[PET-OMAD-S (machine-learned potential)] Pt4SeS5Te2 (P1, #1) (remark: doubtful: it includes the strain energy of another functional's geometry): E_form = -0.38 eV/atom
[HSE06] NaGaP (C2/m): calculated energy gap = 1.10 eV
[PBEsol] Ba2HgAs2 (Cmc21, #36), -2.4% equibiaxial strain in (001): average volume per atom = 30.7 Å^3/atom
[r2SCAN+D4] MgCd3SeTe3 (Amm2, #38) (remark: doubtful: it includes the strain energy of another functional's geometry): E_form = -0.71 eV/atom
[r2SCAN] SnPtS3Se (Pm): average electron effective mass = 0.55 m_0
[BEEF-vdW] Ta3W2Co (Cmmm, #65): density of electronic states g(E) within roughly 0.4 eV on either side of the Fermi level = 0.743 states/eV per atom, spin polarization near E_F = 11.20 %, maximum local spin moment = 1.006 Bohr magnetons
[PBEsol] MgVS2 (C2/m, #12): bulk modulus = 92 GPa
[r2SCAN] MnFe5PtNi (Amm2, #38): net magnetic moment μ = 2.37 μ_B/atom
[PBEsol] NaCuSe (P63/mmc, #194): modulus of rigidity (Hill average) = 22.86 GPa, polycrystalline Young's modulus (Hill) = 58.35 GPa, stiffness matrix element C11 = 129.3 GPa, stiffness matrix element C12 = 60.99 GPa, stiffness matrix element C13 = 16.46 GPa, stiffness matrix element C33 = 37.51 GPa
[HSE06] LiZrRhPb (F-43m, #216): calculated energy gap = 1.62 eV
[r2SCAN] K3TeO3F3 (R3), +1.5% biaxial strain in the (0001) plane: calculated energy gap = 3.43 eV
[optB88-vdW] CrFeH (Pmma), +1.5% biaxial strain in the (100) plane, other dimensions held: calculated energy gap = 0.00 eV
[optB88-vdW] Ti4CoCu8Al3 (P4/mmm, #123), at p = 16 GPa: calculated energy gap = 0.00 eV
[r2SCAN+rVV10] WMo3S6Se2 (Imm2, #44), at p = 1 GPa: calculated smallest direct gap = 1.211 eV
[r2SCAN] PtCd3 (I4/mmm, #139): stiffness matrix element C13 = 90.90 GPa, stiffness matrix element C33 = 143.4 GPa, stiffness matrix element C44 = 43.52 GPa, Hill-averaged Poisson ratio = 0.370
[vdW-DF-C09] HfMgTi2P2 (I4mm, #107): average volume per atom = 16.1 Å^3/atom
[HSE06] CaAu5Ga2 (Immm, #71), lattice parameters set to CaAu5Si2 values: density of electronic states g(E) within roughly 0.2 eV on either side of the Fermi level = 0.376 states/eV per atom
[PBEsol+SOC] USn (P63/mmc, #194): calculated energy gap = 0.00 eV
[r2SCAN] CsMg3CdBi3 (Pmm2, #25): E_form = -0.43 eV/atom
[r2SCAN] Mn4Fe4Pt (I4/mmm, #139): net magnetic moment μ = 2.04 μ_B/atom
[HSE06] SnSTe (Pm), Pm order with 43% unlike pairs (remark: doubtful: it includes the strain energy of another functional's geometry): configurational energy (Aem2 ordering taken as zero) = -37.73 meV atom⁻¹
[rVV10] CsCl-type MgLa: bulk modulus = 37 GPa
[LDA] Ti2MnFePd2Al2 (P-4m2, #115): average volume per atom = 13.0 Å^3/atom
[MACE-MPA-0 (machine-learned potential)] Fe2PtNiN (P4/mmm, #123), at p = 15 GPa: average volume per atom = 10.4 Å^3/atom
[HSE06] chalcopyrite CuGaS2 (I-42d), -3.6% biaxial strain in the (110) plane: lattice parameter along the a axis = 5.343 Å, c-axis lattice parameter = 10.15 Å, crystal density = 4.532 g/cm³, average nearest-neighbor distance = 2.260 Å, minimum first-shell distance around S = 2.254 Å, distance from S to its farthest first-shell neighbor = 2.303 Å [expt.: unstrained CuGaS2 (chalcopyrite, I-42d): density 4.35 g/cm³; unstrained CuGaS2 (I-42d): a = 5.355, c = 10.485 Å]
[r2SCAN] PbHg3S2Se2 (Pmm2, #25), atomic ordering with Amm2 symmetry: harmonic mean of the directional hole effective masses = 1.795 m_0, configurational energy (Fmm2 ordering taken as zero) = 9.764 meV atom⁻¹
[PBEsol] Ti2Al2C3 (C2/m, #12), lattice parameters set to Hf2Al2C3 values: density of electronic states g(E) within roughly 0.2 eV on either side of the Fermi level = 0.515 states/eV per atom
[LDA] XeF2 (I4/mmm), +1.5% uniaxial strain along [001], other dimensions held: harmonic mean of the directional hole effective masses = 1.158 m_0, E(ε) − E(0) = 0.470 meV atom⁻¹, σ (uniaxial, tension positive) = 0.964 GPa
[r2SCAN] RuPtP (F-43m, #216): lattice parameter along the a axis = 5.573 Å, crystal density = 12.55 g/cm³, average nearest-neighbor distance = 2.413 Å
[revPBE0] BaSr2S3 (C2/m, #12): calculated energy gap = 4.08 eV
[HSE06] Al2Ti2O7 (Fd-3m, #227): lattice parameter along the a axis = 9.486 Å, crystal density = 4.072 g/cm³, average nearest-neighbor distance = 1.951 Å
[TASK] VCdI4 (C2/m, #12): net magnetic moment μ = 0.50 μ_B/atom